O₄PtRh(010) surface (space group Cmmm, No. 65), film thickness 12.9 Å; DFT (PBE); electronic DOS in a window of about ±0.2 eV centered on the Fermi energy 0.652 states/eV per atom
ZnSiN2 (space group R3m), (11-20) surface, 9.3 Å film; DFT-LDA; electron affinity 4.3 eV
CrSb₂Ti(112̄0) surface (space group P3̄m1, No. 164), film thickness 6.1 Å; DFT (PBEsol); work function φ 4.3 eV
C14 Mg₂Y (space group P6₃/mmc, No. 194); r2SCAN meta-GGA; electronic DOS in a window of about ±0.4 eV centered on the Fermi energy 0.941 states/eV per atom
Sn₃Te₂(010) surface (space group P2₁/m, No. 11), film thickness 8.1 Å; DFT (PBE); work function φ 4.3 eV
FeGa₂S₄ (space group P3̄m1, No. 164); DFT-LDA; electronic DOS in a window of about ±0.2 eV centered on the Fermi energy 0.594 states/eV per atom; spin polarisation in the vicinity of the Fermi level -46.98 %; largest local magnetic moment (spin contribution) 3.167 μ_B
As₃GaIn₂ (space group P3m1, No. 156), cadmium-on-indium substitution (CdIn) (site 1 of 2), site fraction 1/8; DFT (PBE); computed HOMO-LUMO gap 0.000 eV
Al₃PSb₂(100) surface (space group Imm2, No. 44), film thickness 4.2 Å; DFT (PBEsol); average nearest-neighbor distance 2.418 Å; z_max − z_min of the slab's atomic positions 2.910 Å; shortest interatomic distance d_min 2.299 Å
As₂AuCo (space group P3̄m1, No. 164); PET-OMat-S (machine-learned potential); V/N 17 Å3/atom
tetragonal BiBrO (space group P4/nmm, No. 129), neutral bromine-site vacancy (VBr), 24-atom simulation cell; HSEsol; computed widest DOS gap near the Fermi level E_F 2.660 eV; computed HOMO-LUMO gap 0.000 eV; vs expt.: undoped BiBrO (P4/nmm): band gap = 2.75 eV
HfO₈TiZr₂ (space group P2, No. 3), nitrogen-on-oxygen substitution (NO) (site 2 of 4), site fraction 1/32; DFT (PBEsol); net spin magnetisation per cell 1 μ_B; largest local magnetic moment (spin contribution) 0.543 μ_B
orthorhombic AgInS₂(010) surface, film thickness 16.3 Å; HSE06@PBE; computed lowest direct bandgap 1.926 eV; vs expt.: bulk AgInS2 (Pna21): band gap = 1.98 eV (300 K, polarized electroreflectance)
N₂NbTi (space group I4₁/amd, No. 141); optB88-vdW; electronic DOS in a window of about ±0.2 eV centered on the Fermi energy 0.463 states/eV per atom
SnSiO4 (space group P21212), (010) surface, 9.8 Å film; WC; electron affinity 5.1 eV
Au₄P₄PbSi (space group Amm2, No. 38); r2SCAN meta-GGA; electronic DOS in a window of about ±0.4 eV centered on the Fermi energy 0.297 states/eV per atom
HfMo₂S₈Zr (space group Pm, No. 6); DFT (PBE) (remark: doubtful: it includes the strain energy of another functional's geometry); formation energy per atom -1.1 eV/atom
AsKSn(101̄0) surface (space group P6₃mc, No. 186), film thickness 7.1 Å; r2SCAN meta-GGA; electron affinity 2.7 eV
C₃NbTa₂ (space group C2/m, No. 12); DFT (PBE) (remark: doubtful: it includes the strain energy of another functional's geometry); formation energy per atom -0.7 eV/atom
AlCu(101̄0) surface (space group R3̄m, No. 166), film thickness 4.8 Å; DFT (PBE); E_surf 1.0 J/m²
AgCrSSe (space group R3m), As substituting for Se, 1 in 7; DFT (PBE) (remark: doubtful: the moment doesn't fit the electron count, so bands are partly filled on this k-mesh); computed widest DOS gap near the Fermi level E_F 0.602 eV; computed HOMO-LUMO gap 0.000 eV
CdHg₂Se₃(112̄0) surface (space group P3m1, No. 156), film thickness 8.7 Å; DFT (PBE); electron affinity 4.6 eV
FePTe3, neutral P-on-Te antisite in a sheet, 30-atom cell, from the pure elements; DFT (PBE); defect formation energy 0.0 eV
Cl₃MgTl (space group P6₃/mmc, No. 194); DFT-LDA; computed energy band gap 4.1 eV
AlAs₃Ga₂ (space group P3m1, No. 156); HSE06 hybrid DFT; computed lowest direct bandgap 1.357 eV
Cs2LaYZn2Te6 (space group C2/m); DFT (PBE); average electronic part of the relative permittivity 6.303; n_avg (long-wavelength limit, mean over directions) 2.511
HfSSe₃Sn (space group P3m1, No. 156), antimony-on-selenium substitution (SbSe) (site 1 of 3), site fraction 1/12; HSE06 hybrid DFT (remark: doubtful); net spin magnetisation per cell 0.000 μ_B; largest local magnetic moment (spin contribution) 0.000 μ_B
Cl₄MnNa₂(010) surface (space group Pbam, No. 55), film thickness 11.7 Å; revPBE (remark: doubtful: it includes the strain energy of another functional's geometry); E_surf 0.2 J/m²
NiCu2 (space group Immm), (100) surface, 3.7 Å film; DFT (PBEsol); E_surf 2.2 J/m²
BeO (space group P4₂/mnm, No. 136); HSEsol; computed energy band gap 9.0 eV; vs expt.: BeO (wurtzite, P63mc): band gap = 10.6 eV
Hf2Zr2C3N (space group R-3m), Mo substituting for Hf, 1 in 8; r2SCAN meta-GGA; substitutional energy 3.3 eV
LaO₈Ta₂Y (space group C2, No. 5); DFT-LDA; V/N 12 Å3/atom
CdMg₃, (111) surface slab, ~8 Å thick; rSCAN; work function φ 4.0 eV